compound, symmetry, theory, V/N [Å³ per atom], measured
Ba2SnNbO6, P4/mmm, SevenNet-l3i5 (machine-learned potential), 15, -
ordered CdTe0.5S0.5, P-4m2, r2SCAN+D3(BJ), 30, -
NiSi, Pmmn, r2SCAN+rVV10, 11, NiSi (Pnma): volume = 12.09 Å³/atom (diffraction)
BaTeS2, P-421m, r²SCAN, 28, -
LuAlO3, Imma, PBEsol, 10, -
BeSiAs2, R3m, SevenNet-l3i5 (machine-learned potential), 19, -
B4N2AsP, Pm, PBEsol, 9, -
wurtzite SiGe, P63mc, PET-OMAD-S (machine-learned potential), 21, -
luzonite Al0.25Ga0.75As, P-43m, PBE, 24, -
YInN2, P4/mmm, PBEsol, 14, -
SrTaO3, R-3m, r2SCAN+rVV10, 13, -
GaPO4, I-4, SevenNet-l3i5 (machine-learned potential), 16, "GaPO4 (P3121): volume = 12.74 Å³/atom (293 K, diffraction)"
Hf4C3N, Pm-3m, LDA, 12, -
GeSe, I4/mmm, rev-vdW-DF2, 22, GeSe (Pnma): volume = 22.57 Å³/atom (diffraction)
double perovskite Ba2YNbO6, -, PBEsol, 15, volume = 14.99 Å³/atom (diffraction)
CoNiSi, F-43m, MACE-MPA-0 (machine-learned potential), 13, -